First-principles data

| Compound | Space group | System | Method | Result | experiment |
|---|---|---|---|---|---|
| Na5PuO6 | C2/m | neutral Pu-on-Na antisite (site 2 of 3), 36-atom cell | HSE06 | calculated widest DOS gap near the Fermi level EF 1.951 eV; calculated highest occupied to lowest unoccupied eigenvalue gap 1.951 eV; total spin magnetic moment of the cell 10 μ_B; highest spin moment of any atom 2.979 μ_B | - |
| Cd2BiAsO6 | Cmc21 | - | HSE06 | calculated widest DOS gap near the Fermi level EF 3.688 eV; calculated highest occupied to lowest unoccupied eigenvalue gap 3.688 eV | - |
| Cu2Al2STe3 | C2 | - | B3LYP | calculated widest DOS gap near the Fermi level EF 2.490 eV; calculated highest occupied to lowest unoccupied eigenvalue gap 2.490 eV | - |
| melilite-type Ba2CuGe2O7 | - | P_O (next to 2 Ge), 1-in-28 replacement | r2SCAN | calculated widest DOS gap near the Fermi level EF 1.063 eV; calculated highest occupied to lowest unoccupied eigenvalue gap 0.642 eV | - |
| rhombohedral Ba2BiTaO6 | - | In_Bi, 1-in-4 replacement | HSE06 | calculated widest DOS gap near the Fermi level EF 3.639 eV; calculated highest occupied to lowest unoccupied eigenvalue gap 3.639 eV | Ba2BiTaO6 (R-3): band gap 3.2 eV (film, 40 nm, optical absorption) |
| La2Sn2O7 | Fd-3m | Nb substituting for Sn, 1 in 8 | GW (G0W0@r2SCAN) | calculated widest DOS gap near the Fermi level EF 3.207 eV; calculated highest occupied to lowest unoccupied eigenvalue gap 1.278 eV | undoped La2Sn2O7 (cubic, Fd-3m): optical gap 3.93 eV (hydrothermal powder, 13 nm crystallites, from absorption edge, UV-vis diffuse reflectance) |
| Rb2PoBr6 | I4/m | Cl substituting for Br (3-fold site), 1 in 24 | r2SCAN | calculated widest DOS gap near the Fermi level EF 2.950 eV; calculated highest occupied to lowest unoccupied eigenvalue gap 2.950 eV | - |
| n = 2 Ruddlesden–Popper Sr3Ti2O7 | - | Ba_Sr (12-fold site), 1-in-6 replacement | AM05 | calculated widest DOS gap near the Fermi level EF 1.887 eV; calculated highest occupied to lowest unoccupied eigenvalue gap 1.887 eV | undoped Sr3Ti2O7 (layered perovskite, I4/mmm): band gap 3.2 eV |
| In5Ga3Se5S3 | P3m1 | Va_In^0 (site 4 of 5), 48-atom simulation cell | HSE06+D3(BJ) | calculated widest DOS gap near the Fermi level EF 0.688 eV; calculated highest occupied to lowest unoccupied eigenvalue gap 0.000 eV | - |
| Sn2F3Cl | P213 | Br substituting for Cl, 1 in 4 | HSE12s | calculated widest DOS gap near the Fermi level EF 4.338 eV; calculated highest occupied to lowest unoccupied eigenvalue gap 4.338 eV | - |
| Sc2MnTeO8 | Cmmm | - | evGW0@r2SCAN | calculated widest DOS gap near the Fermi level EF 3.035 eV; calculated highest occupied to lowest unoccupied eigenvalue gap 3.035 eV | - |
| GeSi13 | P1 | - | LDA | calculated widest DOS gap near the Fermi level EF 0.465 eV; calculated highest occupied to lowest unoccupied eigenvalue gap 0.465 eV | - |
| Sr3Al2Hf3O12 | R3 | - | evGW0@r2SCAN | calculated widest DOS gap near the Fermi level EF 6.227 eV; calculated highest occupied to lowest unoccupied eigenvalue gap 6.227 eV | - |
| yttrium oxytungstate | P42/mnm | Mo_W, 1-in-4 replacement | HSE06 | calculated widest DOS gap near the Fermi level EF 3.562 eV; calculated highest occupied to lowest unoccupied eigenvalue gap 3.562 eV | - |
| PtS | P42/m | Si substituting for Pt (site 3 of 3), 1 in 16 | HSE06 | calculated widest DOS gap near the Fermi level EF 0.404 eV; calculated highest occupied to lowest unoccupied eigenvalue gap 0.233 eV | PtS (tetragonal, B17, P42/mmc): band gap 0.64 eV (polycrystal, thermal gap, p-type) |
| stannic sulfide | R-3m | Te_Sn (site 2 of 2), 1-in-12 replacement | RS-DDH | calculated widest DOS gap near the Fermi level EF 1.526 eV; calculated highest occupied to lowest unoccupied eigenvalue gap 1.526 eV | undoped SnS2 (P-3m1): band gap 2.28 eV (single crystal, XPS and inverse photoemission) |